Calculated properties

- gray selenium (Se), under uniaxial strain of +1.6% in the [11-20] direction: PBE+D3(BJ) computed lowest direct bandgap 0.496 eV; vs experiment: unstrained Se (P3221): smallest direct gap 1.95 eV (at an unstated temperature)